DFT results

HgSnSe3 (P3m1) by PBE+D3(BJ) => a-axis lattice constant 3.984 Å, c 9.166 Å, crystal density 7.331 g/cm^3, mean nearest-neighbor separation 2.731 Å, average layer-to-layer distance 9.166 Å
ordered AgBr0.5I0.5 (R3m, No. 160) by GGA-PBEsol => a-axis lattice constant 4.460 Å, c 21.73 Å
stishovite (SiO2), oxygen-site fluorine (FO), 6.25% F doping by GGA-PBEsol => a-axis lattice constant 4.260 Å, c 2.716 Å, ⟨d⟩ from the doped site to its 3 NNs 1.969 Å, volume change per atom 4.476 %
Sn2F3I (Cmcm, No. 63) by GGA-PBEsol => a-axis lattice constant 4.268 Å, cell parameter along the b axis 13.53 Å, c 9.052 Å, crystal density 5.352 g/cm^3, mean nearest-neighbor separation 2.402 Å, shortest interatomic distance d_min 2.144 Å; vs experimental value: a = 4.371, b = 13.502, c = 9.34 Å (diffraction, on the paper's own axes)
C15 ZrMo2 (Fd-3m, No. 227), zirconium-site titanium (TiZr), 1 in every 8 substituted by r2SCAN meta-GGA => a-axis lattice constant 7.574 Å, ⟨d⟩ from the doped site to its 16 NNs 3.159 Å, volume change per atom -0.973 %
MnP2O6 (P-31m) by GGA-PBEsol => a-axis lattice constant 4.512 Å, c 4.674 Å, crystal density 4.290 g/cm^3, mean nearest-neighbor separation 1.762 Å, P–neighbour distance averaged over the 6 closest atoms 1.709 Å; vs experimental value: MnP2O6 (amorphous): density 2.92 g/cm³ (melt-quenched glass)
TiMoCo2Si2 (Pmn21, No. 31) by GGA-PBE => a-axis lattice constant 3.590 Å, cell parameter along the b axis 6.122 Å, c 6.961 Å, crystal density 6.900 g/cm^3, mean nearest-neighbor separation 2.369 Å, shortest interatomic distance d_min 2.262 Å
corundum-type In2S3 by GGA-PBEsol => a-axis lattice constant 6.566 Å, c 17.58 Å, crystal density 4.946 g/cm^3, mean nearest-neighbor separation 2.554 Å, shortest interatomic distance d_min 2.554 Å; vs experimental value: a = 6.561, c = 17.57 Å (diffraction); In2S3 (β, I41/amd): density 4.63 g/cm³ (300 K)
TaNbAsP (Imm2, No. 44) by GGA-PBE => a-axis lattice constant 3.390 Å, cell parameter along the b axis 3.416 Å, c 11.61 Å, crystal density 9.380 g/cm^3, mean nearest-neighbor separation 2.564 Å, shortest interatomic distance d_min 2.535 Å
Sc3InN4 (R-3m), O substituting for N (next to 3 In and 3 Sc), 25% O by GGA-PBEsol => a-axis lattice constant 3.199 Å, c 31.39 Å, ⟨d⟩ from the doped site to its 6 NNs 2.346 Å, volume change per atom 0.465 %
Pd3P (Pnma) by GGA-PBEsol => a-axis lattice constant 6.001 Å, cell parameter along the b axis 7.406 Å, c 5.152 Å, crystal density 10.16 g/cm^3, mean nearest-neighbor separation 2.317 Å, shortest interatomic distance d_min 2.305 Å; vs experimental value: a = 5.971, b = 7.445, c = 5.166 Å (diffraction, on the paper's own axes), density 10.275 g/cm³ (x-ray)
Ni2SiO4 (Fd-3m, No. 227), silicon-site germanium (GeSi), 1 in every 4 substituted by GGA-PBEsol => a-axis lattice constant 8.066 Å, ⟨d⟩ from the doped site to its 4 NNs 1.790 Å, volume change per atom 1.686 %
Al13Os4 (C2/m, No. 12), aluminum-site gallium (GaAl) (site 7 of 7), 7.69% Ga doping by r2SCAN meta-GGA => a-axis lattice constant 17.55 Å, cell parameter along the b axis 4.217 Å, c 7.788 Å, ⟨d⟩ from the doped site to its 12 NNs 2.741 Å, volume change per atom 0.070 %
Li4PH (I41/a) by r2SCAN meta-GGA => a-axis lattice constant 5.311 Å, c 12.11 Å, crystal density 1.162 g/cm^3, mean nearest-neighbor separation 1.995 Å, shortest interatomic distance d_min 1.905 Å
α-Tb by GGA-PBEsol => a-axis lattice constant 3.468 Å, c 5.579 Å, crystal density 9.083 g/cm^3, mean nearest-neighbor separation 3.434 Å, shortest interatomic distance d_min 3.434 Å; vs experimental value: a = 3.606, c = 5.697 Å (α, close-packed hexagonal, 297 K), density 8.272 g/cm³ (hcp)
WSTe (R3m, No. 160), sulfur-site chlorine (ClS), 1 in every 12 substituted by PBE+D3(BJ) => a-axis lattice constant 3.320 Å, c 19.42 Å, ⟨d⟩ from the doped site to its 3 NNs 2.508 Å, volume change per atom 0.141 %